Computed values

PBEsol run on AlNi3U2 (P63/mmc, no. 194) finished: net spin moment = 0.34 μB per atom
PBEsol run on Co8MnW3 (P-4m2, no. 115) finished: net spin moment = 0.58 μB per atom
LDA run on Cr2IrO8Sb (Cmmm, no. 65) finished: net spin moment = 0.34 μB per atom
r²SCAN run on RuAl4Ni5 (P3m1), on the lattice of RuCo4Ni5 finished: net spin moment = 0.25 μB per atom
AM05 run on Sr2MnReO6 (Fm-3m), at 8 GPa (remark: doubtful) finished: net spin moment = 0.13 μB per atom; vs observed: Sr2MnReO6 (double perovskite, P21/c) at ambient pressure: saturation moment per atom 0.28 μB (4.2 K, at 5 T)
r²SCAN run on TaMoCo3Cu (R3m) finished: net spin moment = 1.10 μB per atom
HSE06 run on CoLi7 (Fm-3m, no. 225) (remark: not the ground state) finished: net spin moment = 0.24 μB per atom
r²SCAN run on PuSb (P4/mmm) (remark: doubtful: it relaxed to a cell whose proportions differ from the given one's by over 8%) finished: net spin moment = 2.82 μB per atom; vs observed: PuSb (Fm-3m): net moment 0.335 μB/atom (by magnetisation measurements)
HSE06 run on CoRu2Sb (Fm-3m, no. 225) finished: net spin moment = 0.55 μB per atom
r²SCAN run on Fe3MoTa4 (I4/mmm, no. 139) finished: net spin moment = 0.29 μB per atom
r²SCAN run on HfMn2Ta (I41/amd, no. 141) finished: net spin moment = 0.13 μB per atom
r²SCAN run on Gd2CuO4 (I4/mmm) finished: net spin moment = 2.01 μB per atom